According to r2SCAN meta-GGA, trigonal copper aluminum tungsten oxide (CuAlW2O8) (P-3m1) has a volume of 12.9 Å³/atom.

At the DFT (PBEsol) level, AgZn2GaS4 (Fmm2) shows a volume of 20.1 Å³/atom.

Experimentally, unstrained Pd3Sn (Pm-3m) has a volume of 15.71 Å³/atom (diffraction). According to DFT-LDA, L12 Pd3Sn (+3% biaxial strain in the (111) plane) has a volume of 15.8 Å³/atom.

According to r2SCAN+rVV10, triclinic Hf4NbMoSe6Te6 (P1) has a volume of 27.1 Å³/atom.

According to HSEsol, cubic niobium tungsten silicide (Nb6WSi) (Pm-3) has a volume of 16.7 Å³/atom.

According to GFN1-xTB (tight binding), orthorhombic ordered In0.5Ga0.25Al0.25N (Imm2) (-1% biaxial strain in the (001) plane) has a volume of 15.0 Å³/atom.

At the DFT (PBEsol) level, trigonal chromium nitride (Cr6N) (P-31m) shows a volume of 10.5 Å³/atom.

According to DFT (PBEsol), monoclinic Y6N5F (C2/m) has a volume of 14.3 Å³/atom.